Calculated properties

PBEsol run on magnesium thioaluminate (MgAl2S4) in Imma, #74 finished: cell volume per atom = 18.4 A^3/atom [lab value: MgAl2S4 (Pnma): volume = 19.10 Å³/atom (diffraction)]
r2SCAN run on Ti3In in Pm-3n finished: formation energy = -0.18 eV per atom
r2SCAN run on Ag2Au (013) surface in Immm, #71 finished: surface energy per unit area = 0.91 J/m2
r2SCAN run on PdGa in P213 finished: cell volume per atom = 14.8 A^3/atom [lab value: volume = 14.68 Å³/atom (295 K, diffraction)]
r2SCAN+rVV10 run on ScZrSb2 in Pmma finished: theoretical density = 6.19 g/cm³, formation energy with respect to competing phases = 15 meV atom⁻¹, atomisation energy per atom = 4.91 eV per atom, DOS at EF = 0.46 per eV per atom
r2SCAN run on Li3BO (0001) surface in R-3m, #166 finished: surface energy per unit area = 0.18 J/m2
Boltzmann equation in the hybrid HSE06 run on AgNiCoO4 in P2_1, #4, temperature: 300 (remark: relaxed again into space group Pbcm) finished: mean phonon thermal conductivity at 300 K from Boltzmann transport with the HSE06 hybrid functional = 45.84 W/mK, lattice contribution to the thermal conductivity at 300 K, minimized over direction (Boltzmann equation, HSE06 hybrid functional) = 10.69 W/mK, ratio of maximum to minimum directional lattice thermal conductivity at 300 K from the Boltzmann transport equation with HSE06 = 6.15, avg. phonon linewidth/frequency (300 K, BTE, HSE06) = 1.33 %, κC/(κP + κC) at 300 K (phonon BTE, HSE06) = 1.03 %
Boltzmann equation in r2SCAN run on Sr3CaCo4N4 in Pmmm, #47, temperature: 300 finished: mean relative phonon linewidth at 300 K (r2SCAN) = 1.2 %, proportion of κL due to wave-like phonon tunnelling at 300 K (Boltzmann equation, r2SCAN) = 1.65 %
r2SCAN run on Sr2MgTeO6 (10-11) surface in R-3, #148 finished: surface energy per unit area = 1.40 J/m2
r2SCAN+rVV10 run on ZnTaWN3 in P3m1, #156 finished: calculated bandgap = 0.00 eV
r2SCAN+rVV10 run on wurtzite MgTe in P63mc, (21-30) surface finished: surface energy per unit area = 0.44 J/m2
linear response in r2SCAN run on TaB2 in R-3m finished: r2SCAN electron-phonon coupling strength = 0.56
Boltzmann equation in r2SCAN run on AlF3 in Cmcm finished: proportion of κL due to wave-like phonon tunnelling at 300 K (Boltzmann equation, r2SCAN) = 8.51 %, κL anisotropy (max/min) at 300 K from the r²SCAN phonon BTE = 1.54, lattice thermal conductivity along the least conductive direction at 300 K (BTE, r2SCAN) = 8.71 W/mK, mean relative phonon linewidth at 300 K (r2SCAN) = 1.2 %, isotropic average of the lattice thermal conductivity at 300 K at the r2SCAN level = 10.73 W/mK [lab value: AlF3 (phase not stated): thermal conductivity = 0.31 W/(m K) (cross-plane, 0.194-0.544 um film on sapphire)]
r2SCAN run on KCaWReO8 in I-4, #82 finished: magnetic moment = 0.00 Bohr magnetons per atom
Boltzmann equation in r2SCAN run on MgBe2S3 in Cmc2_1, #36, temperature: 300 finished: isotropic average of the lattice thermal conductivity at 300 K at the r2SCAN level = 25.4 W/mK, lattice thermal conductivity along the least conductive direction at 300 K (BTE, r2SCAN) = 23.44 W/mK, κL anisotropy (max/min) at 300 K from the r²SCAN phonon BTE = 1.13, average phonon broadening relative to mode frequency at 300 K from the BTE with the r2SCAN functional = 0.63 %, proportion of κL due to wave-like phonon tunnelling at 300 K (Boltzmann equation, r2SCAN) = 0.80 %
r2SCAN's bands fitted to HSE06's (with spin-orbit coupling) run on copper antimony ditelluride (CuSbTe2) in Pnma, #62, temperature: 300, bands: hse06, carriers: holes, doping: 19 finished: bandgap of the input band structure (HSE06 with SOC) = 0.67 eV
HSE06 run on AuInO2 in R-3m finished: cell volume per atom = 14.7 A^3/atom
r2SCAN run on CoNiPt in Ama2, (013) surface finished: surface energy per unit area = 2.05 J/m2
r2SCAN+rVV10 run on (OF2)(PF5) in P2_1, #4 finished: shear modulus G = 5 GPa, Young's modulus E = 12 GPa
r2SCAN+rVV10 run on Cu5Sc3Se7 in P3, #143, temperature: 300 finished: c-axis phonon thermal conductivity κph at T = 300 K (Boltzmann transport equation, r²SCAN meta-GGA) = 0.94 W/mK
anisotropic Eliashberg theory in PBEsol run on PaSn4 in P4/mmm, #123 finished: Tc (aniso. Eliashberg) = 0.0 K
r2SCAN run on vanadium monoxide (VO) in Pmmn, #59 finished: calculated bandgap = 1.57 eV
r2SCAN+D4 run on TiNbTe3 in Cm finished: shear modulus G = 19 GPa, Young's modulus E = 50 GPa
optB86b-vdW run on Bi4Po2S in R-3m, #166 finished: formation energy = -0.16 eV per atom